Calculations on RuSi2 (space group Fm-3m) with DFT-PBEsol yield a density of states within about 0.2 eV of the Fermi level of 0.738 states/eV per atom and a mean Fermi velocity of 5.742 10⁵ m/s. With GFN1-xTB (tight binding), we obtain for MoSSe (space group P-6m2) (remark: doubtful: it relaxed to a cell whose proportions differ from the given one's by over 8%) a theoretical smallest direct gap of 0.590 eV. With MACE-MPA-0 (machine-learned potential), we obtain for SeTeZn2 (space group P2) (+1.2% biaxial strain in the (100) plane) a volume of 24.3 Å³/atom. With AM05, we obtain for L12 TiPt3 (space group Pm-3m) a lowest optical phonon at the zone centre (negative if imaginary) of 109.5 cm⁻¹. With HSE06@PBE, we obtain for Al2CaHfO6 (space group Imm2) (at 12 GPa) a theoretical smallest direct gap of 6.073 eV. With PET-OMat-S (machine-learned potential), we obtain for ZrTiSi4 (space group F222) (-2.4% uniaxial strain along [100]) an energy relative to the unstrained cell of 7.821 meV/atom and a uniaxial stress, positive in tension of -6.856 GPa. Calculations on Heusler TiFe2Sn (space group Fm-3m) (-1.6% biaxial strain in the (001) plane) with AM05 yield a density of states within about 0.2 eV of the Fermi level of 0.267 states/eV per atom and a mean Fermi velocity of 1.607 10⁵ m/s. With DFT-r2SCAN, we obtain for CdPb3S4 (space group Pmmm) (+2% biaxial strain in the (001) plane, other dimensions held) a mean distance to the nearest neighbour of 2.896 Å, a shortest distance from Cd to its first shell of neighbours of 2.815 Å and a longest distance from Cd to its first shell of neighbours of 3.003 Å. With DFT-HSE06, we obtain for GeHf2O6 (space group C222) (-2% biaxial strain in the (100) plane) a theoretical band gap of 5.86 eV. With DFT-PBEsol, we obtain for CoRh (space group P3m1) a net magnetic moment of 0.85 μB/atom. Calculations on MgSe3Ti (space group Cm) with AM05 yield a density of states within about 0.2 eV of the Fermi level of 0.136 states/eV per atom. Calculations on SeZn (space group F-43m) (on the lattice of ZnS) with DFT-PBEsol yield a theoretical band gap of 1.88 eV. Experimentally, unstrained SeZn (cubic (Td)) has a band gap of 2.82 eV (single crystal, direct). With DFT-PBEsol, we obtain for B20 CoSi (space group P2_13) (-3% biaxial strain in the (001) plane) an energy relative to the unstrained cell of 28.64 meV/atom and a mean in-plane stress, positive in tension of -15.04 GPa. With DFT-PBEsol, we obtain for Ga2In3P5 (space group R3m) (+1.5% uniaxial strain along [11-20]) a mean transverse strain of -0.392 %. Calculations on an atomically thin sheet of MoSe2 (+0.5% uniaxial strain along a shortest lattice vector) with GFN1-xTB (tight binding) yield a lowest optical phonon at the zone centre (negative if imaginary) of 139.5 cm⁻¹. With DFT-PBE, we obtain for AlN2Sc (space group R-3m) a lowest optical phonon at the zone centre (negative if imaginary) of 159.4 cm⁻¹, a mean electronic relative permittivity of 8.529 and a long-wavelength refractive index (mean over directions) of 2.921. With BLYP, we obtain for Nb2W2Mo3 (space group R3m) (at 20 GPa) a density of states within about 0.2 eV of the Fermi level of 0.774 states/eV per atom. Calculations on PdPtPI (space group P3m1) (on the lattice of PdPtAsI) with DFT-PBE yield a density of states within about 0.2 eV of the Fermi level of 0.696 states/eV per atom. With DFT-PBEsol, we obtain for O8Ta3W (space group P2/m) a volume of 11.5 Å³/atom. Calculations on an atomically thin sheet of Sb2SeTe2 with HSEsol yield an electron affinity of 4.30 eV. Calculations on CoNiSi4 (space group P4/mmm) with DFT-PBEsol yield a volume of 12.6 Å³/atom. With SevenNet-0 (machine-learned potential), we obtain for HfO6Pb2Ru (space group C2/m) a shear modulus (Hill average) of 59.29 GPa, a Young's modulus (Hill average) of 159.0 GPa, a Poisson's ratio (Hill average) of 0.341, a longitudinal speed of sound in a polycrystal of 5.003 km/s, a transverse speed of sound in a polycrystal of 2.457 km/s and an elastic Debye temperature of 346.2 K. Calculations on a sheet of HfS2 with PBE+SOC yield a theoretical smallest direct gap of 1.909 eV. With DFT-PBE, we obtain for marcasite-type FeSe2 (remark: doubtful) a lattice constant a of 4.809 Å, a lattice constant b of 5.788 Å, a lattice constant c of 3.606 Å, a density of 7.075 g/cm³, a mean distance to the nearest neighbour of 2.372 Å and a shortest distance from Fe to its first shell of neighbours of 2.372 Å. Measurements on FeSe2 (Pnnm) find a = 4.8, b = 5.782, c = 3.583 Å (diffraction, on the paper's own axes) and a density of 7.134 g/cm³ (300 K).